MN15-L gives YRh7 [Fm-3m] an average DOS within approximately ±0.4 eV of the Fermi level of 0.973 states/eV per atom.
MACE-MPA-0 (machine-learned potential) gives Si3GeC6 [Cm] a cell volume per atom of 10.1 A^3/atom.
DFT-r2SCAN gives Te-site P (PTe) (site 1 of 4) in Sn5Te7 [P-3m1] (on 1 of 21 sublattice sites) an average DOS within approximately ±0.4 eV of the Fermi level of 0.425 states/eV per atom.
BEEF-vdW predicts that TaTiSi [P4/mbm] has a cell volume per atom of 15.8 A^3/atom.
r²SCAN+rVV10 predicts that Al-site Pb (PbAl) in TiNi2Al [Fm-3m] (on 1 of 8 sublattice sites) (remark: doubtful: it includes the strain energy of another functional's geometry) has a substitutional energy of 1.99 eV.
DFT-PBEsol predicts that Rh substituting for Ir in LaIr2CoAl4 [R-3m] (1 in 8) has an average DOS within approximately ±0.4 eV of the Fermi level of 0.435 states/eV per atom.
vdW-DF2 predicts that a (110) slab of Ti8N3O2 [C2/m] (15.1 Å thick film) has an average DOS within approximately ±0.2 eV of the Fermi level of 0.793 states/eV per atom.
DFT-HSE06 gives the (10-10) surface of Mg6Pt2Ag [P-3m1] (15.9 Å film) an average DOS within approximately ±0.2 eV of the Fermi level of 0.292 states/eV per atom.
r²SCAN+rVV10 predicts that Ti substituting for Fe in FeSO4F [C2/c] (1 in 4) (remark: not the ground state) has a substitutional energy of -4.92 eV.
HSEsol gives a (010) slab of MgCd2SSe2 [Immm] (11.0 Å thick film) an electron affinity χ of 4.35 eV.
revTPSS predicts that a neutral Rh vacancy (VRh) in Mg4RhPd2Ag [R-3m] (supercell size: 32 atoms) has an average DOS within approximately ±0.4 eV of the Fermi level of 0.400 states/eV per atom.
PET-OMAD-S (machine-learned potential) gives KRh2P2 [I4/mmm] a cell volume per atom of 19.4 A^3/atom. Experimentally, KRh2P2 (I4/mmm) has a volume of 19.59 Å³/atom (diffraction).
DFT-r2SCAN gives TaNb2MoC2 [P3m1] a lattice constant a of 3.112 Å and a c lattice constant of 9.738 Å.
DFT-PBEsol predicts that Y5AgSe4 [C2/m] has an average DOS within approximately ±0.4 eV of the Fermi level of 0.491 states/eV per atom.
vdW-DF gives a (010) slab of La6AgIn5 [Cmmm] (8.2 Å thick film) a WF of 2.88 eV.
DFT-HSE06 predicts that neutral antisite Au on the Al sublattice (Au_Al) in V4AuAlC2 [P-6m2] (32 atoms per supercell, pure elements as reference) (remark: doubtful: it includes the strain energy of another functional's geometry) has an E_f of 0.44 eV.
DFT-HSE06 gives a (010) slab of Cu2CdGeSTe3 [Cm] (12.7 Å thick film) a mean NN distance of 2.419 Å, a film thickness measured between the outermost atomic centers of 13.04 Å and a min. internuclear distance of 2.168 Å.
DFT-PBEsol predicts that Ga-site Cd (CdGa) in Sr3Ga3Si2SbO14 [P321] (doped with 16.7% cadmium) has a theoretical widest gap in the density of states around E_F of 2.973 eV and a theoretical E_gap (HOMO-LUMO) of 0.215 eV.
HSEsol predicts that CdCoC2O6 [R-3] has a theoretical widest gap in the density of states around E_F of 4.271 eV, a theoretical E_gap (HOMO-LUMO) of 4.271 eV and a highest spin moment of any atom of 2.725 μB.
DFT-PBEsol gives Sc2NiAs [Amm2] a cell volume per atom of 17.2 A^3/atom.
PET-OMat-S (machine-learned potential) predicts that Mg3Ir2Ag [P4/mmm] has a frequency of the lowest Γ-point optical mode (negative values denote imaginary frequencies) of 84.08 cm-1.
HISS predicts that a neutral C vacancy (VC) in NbMo3C2N2 [P-6m2] (supercell size: 32 atoms) has an average DOS within approximately ±0.4 eV of the Fermi level of 0.223 states/eV per atom.
DFT-r2SCAN predicts that a (010) slab of Sn5HgSe6 [C2/m] (6.3 Å thick film) has an average DOS within approximately ±0.2 eV of the Fermi level of 0.294 states/eV per atom.
DFT-r2SCAN gives neutral antisite Ni on the Cu sublattice (NiCu) (next to 4 Ag, 4 Cu and 4 Sn) in Ag2Cu3NiSn2 [Pmm2] (supercell size: 32 atoms) an average outward displacement of the defect's nearest neighbors of -0.007 Å and a greatest distance moved by any host atom of 0.150 Å.
HISS gives a (101) slab of BaLa2Zn3 [P4/mmm] (14.3 Å thick film) (remark: doubtful: it includes the strain energy of another functional's geometry) an E_surf of 0.87 J/m2.
r²SCAN+rVV10 gives an ultrathin sheet of ScSbSeTe2 a theoretical widest gap in the density of states around E_F of 1.232 eV and a theoretical E_gap (HOMO-LUMO) of 1.232 eV.
DFT-HSE06 gives InAs [P42/mnm] a theoretical minimum direct band gap of 0.481 eV. Experimentally, InAs (F-43m) has a band gap of 0.36 eV.
DFT-PBEsol gives PbCd3Se4 [I-42m] a hole effective mass m_h* harmonically averaged over directions of 0.820 m_0, a G_H of 5.92 GPa, a VRH Young's modulus of 17.03 GPa, an elastic stiffness coefficient c11 of 55.46 GPa, an elastic stiffness coefficient c12 of 42.86 GPa and an elastic stiffness coefficient c13 of 42.51 GPa.
SevenNet-l3i5 (machine-learned potential) predicts that neutral interstitial Li (Li_i) in Lu6RuO12 [R-3] (38 atoms per supercell, pure elements as reference) has an E_f of -2.46 eV.
BLYP+D3 predicts that Cu2Ga2SeTe3 [Cm] has a theoretical band gap of 0.00 eV.
r²SCAN+D3(BJ) gives OsOF3 [Cmcm] (remark: doubtful) a lattice constant a of 8.056 Å.
DFT-HSE06 gives In-site Cd (CdIn) (site 2 of 2) in KYIn2Cl6 [R3] (on 1 of 6 sublattice sites) a theoretical widest gap in the density of states around E_F of 1.552 eV, a theoretical E_gap (HOMO-LUMO) of 1.149 eV, a net magnetic moment of the simulation cell (spin only) of 1 μB and a highest spin moment of any atom of 0.519 μB.